Calculated properties

When hexagonal hafnium disilicide (HfSi₂) [P6₂22, #180] (in the unit cell of VSi₂) is calculated with HSE06, the lowest q = 0 optical phonon frequency ν_opt (minus sign if imaginary) is 109.7 cm^-1.
We ran r2SCAN+SOC on orthorhombic Pd₂LiCd₅ [Cmmm, #65] and found that its average volume per atom is 18 Å³/atom.
We ran HSE06 on monoclinic Au₅In [C2/m, #12] (remark: without LO-TO splitting) and found that its maximum zone-center phonon frequency (no LO-TO splitting) is 145 cm^-1.
We ran r²SCAN on tetragonal WCo₂GeSi₂ [P4mm, #99] and found that its heat of formation is 0.1 eV per atom.
When hexagonal NaAgTe [P6₃/mmc, #194] is calculated with HSE06, the heat of formation is -0.6 eV per atom.
We ran r²SCAN on orthorhombic ordered BaZn₀.₇₅Cd₀.₂₅Sn [Imm2, #44] and found that its electronic DOS in a window of about ±0.4 eV centered on the Fermi energy is 0.284 states/eV per atom and its ω_max(Γ) of the simulation cell is 179.0 cm^-1.
When BaPtGa3 [I4mm] is calculated with SevenNet-l3i5 (machine-learned potential), the average volume per atom is 23 Å³/atom.
When trigonal CuAu₂NiIn [P3m1, #156] is calculated with SevenNet-0 (machine-learned potential), the lowest q = 0 optical phonon frequency ν_opt (minus sign if imaginary) is 48.90 cm^-1.
When rhombohedral MgZr₂C [R3̄m, #166] is calculated with r²SCAN, the intrinsic resistivity at 300 K is 24 μΩ-cm.
When tetragonal Bi₃S₃O₂ [I4/mmm, #139] (uniaxial strain ∥ [100]: +3%) is calculated with rVV10, the lowest q = 0 optical phonon frequency ν_opt (minus sign if imaginary) is -32.17 cm^-1.
When tetragonal CuInSb [P4/nmm, #129] (in the unit cell of AuInSb) is calculated with r²SCAN, the intrinsic resistivity at 300 K is 21 μΩ-cm.
When rhombohedral ordered In₀.₅Al₀.₅As₀.₇₅P₀.₂₅ [R3m, #160] is calculated with PBEsol, the calculated direct gap Eg,dir is 0.670 eV.
We ran r²SCAN on tetragonal Nb₂Cu [P4/nmm, #129] and found that its electronic DOS in a window of about ±0.4 eV centered on the Fermi energy is 0.722 states/eV per atom.
We ran PBEsol on tetragonal Ga₂AlP₂Sb [I4̄m2, #119] (at 1.5 gigapascals) and found that its average volume per atom is 22 Å³/atom.
We ran CAM-B3LYP+SOC on tetragonal ordered SnS₀.₂Se₀.₄Te₀.₄ [I4mm, #107] and found that its average volume per atom is 31 Å³/atom.
When TaN [P-62m] (+1.6% biaxial strain in the (0001) plane) is calculated with HSE06, the calculated bandgap is 0.0 eV. As measured, unstrained TaN (ε, hexagonal, P-62m) has a band gap of 0 eV (a metal, no gap).
We ran PBEsol on tetragonal Cu₃AlS₄ [I4̄2m, #121] (uniaxial strain ∥ [001]: +2.25%) and found that its electronic DOS in a window of about ±0.2 eV centered on the Fermi energy is 0.653 states/eV per atom, its total energy per atom referenced to zero strain is 1.270 meV atom⁻¹ and its tension-positive uniaxial stress is 1.149 GPa.
We ran MS-PBEl on trigonal ordered Mg₀.₅Hg₀.₅Te [P3m1, #156] (remark: doubtful: the gap is so narrow that the bands may be inverted) and found that its harmonic mean of the directional hole effective masses is 0.082 m_e.
We ran r²SCAN on Hf2GeAs3 [P-4m2] and found that its average volume per atom is 19 Å³/atom.
We ran MACE-MPA-0 (machine-learned potential) on Ta3NbAu [Cm] and found that its average volume per atom is 18 Å³/atom.
When monoclinic LuYTl₂Te₃S [Pm, #6] is calculated with LMBJ (remark: doubtful), the electron effective mass m* is 0.97 m_e.
We ran B3PW91 on cubic cesium magnesium trichloride (CsMgCl₃) [Pm3̄m, #221] (in the unit cell of CsCdCl₃) and found that its calculated bandgap is 5.2 eV. When unstrained CsMgCl3 (P63/mmc) is measured, the band gap is 8.5 eV.
When EuP2O4I [P4/mmm] is calculated with HSE06, the heat of formation is -1.2 eV per atom.
We ran vdW-DF3-opt1 on MgHf2In [C2/m] and found that its calculated bandgap is 0.0 eV.